Simulation summary

Formula & Space group & Case & Functional & Volume [Å³ per atom] & experiment \\
\hline
sphalerite-type CdTe & - & pressure: 3 GPa & Stillinger-Weber (force field) & 31.4 & CdTe (F-43m) at ambient pressure: volume = 34.01 Å³/atom (diffraction) \\
vacancy-ordered double perovskite Rb2TiCl6 & - & - & PET-OMAD-S (machine-learned potential) & 27.0 & volume = 27.13 Å³/atom (diffraction) \\
TaNbMo2 & Fm-3m & - & PBEsol & 16.3 & - \\
HfNbC2 & P-3m1 & - & PBE & 12.4 & - \\
rock-salt ZrC & Fm-3m & pressure: 6 GPa & PET-OMAD-S (machine-learned potential) & 12.4 & ZrC (Fm-3m) at ambient pressure: volume = 12.98 Å³/atom (298 K, diffraction) \\
scheelite ZrGeO4 & - & - & rigid-ion Morse (force field) & 10.5 & volume = 10.41 Å³/atom (diffraction) \\
sellaite (MgF2) & - & - & LAK & 10.7 & volume = 10.87 Å³/atom (diffraction) \\
Al3GaP4 & P-43m & - & LDA & 20.1 & - \\
Ge1 Mg1 P2 & P3m1 & - & PBE & 23.1 & - \\
Ni1 Sb1 Ti1 & F-43m & - & LDA & 16.3 & volume = 16.87 Å³/atom (diffraction) \\
K2MgC2O6 & R-3m & - & MACE-MPA-0 (machine-learned potential) & 12.9 & - \\
Li3Au & Fm-3m & +3% uniaxial strain along [001] & PET-OMAD-S (machine-learned potential) & 15.0 & unstrained Li3Au (Fm-3m): volume = 15.64 Å³/atom (diffraction) \\
beta-Sn & I4_1/amd & - & r2SCAN & 27.6 & volume = 27.06 Å³/atom (298 K, diffraction) \\
rock-salt BaTe & - & pressure: 2 GPa & SCAN & 41.5 & BaTe (Fm-3m) at ambient pressure: volume = 42.62 Å³/atom (diffraction) \\
antifluorite Mg2Sn & Fm-3m & +3% biaxial strain in the (001) plane & PBEsol & 26.5 & unstrained Mg2Sn (Fm-3m): volume = 25.73 Å³/atom (diffraction) \\
face-centered cubic Au & - & - & BLYP & 19.5 & volume = 16.88 Å³/atom (293 K, diffraction) \\
Fe1 H6 Mg2 & Fm-3m & - & SevenNet-0 (machine-learned potential) & 7.3 & volume = 7.38 Å³/atom (diffraction) \\
rock-salt AgI & - & - & GFN1-xTB (tight binding) & 28.9 & AgI (P6mm): volume = 34.45 Å³/atom (diffraction) \\
PtS & P42/mmc & -1.5% biaxial strain in the (001) plane & PBEsol & 18.0 & unstrained PtS (P42/mmc): volume = 18.36 Å³/atom (diffraction) \\
Al1 Cu2 Pt1 & Fm-3m & - & WC & 13.1 & - \\
O3 Sn2 Zn1 & P-3m1 & - & r2SCAN & 13.8 & - \\
C2 Si1 Ti1 & R3m & - & PBEsol & 12.3 & - \\
Se2 Si1 & P4_12_12 & - & PBEsol & 25.2 & Se2 Si1 (Ibam): volume = 28.25 Å³/atom (diffraction) \\
Ga2AlAs3 & P3m1 & - & GFN1-xTB (tight binding) & 23.2 & - \\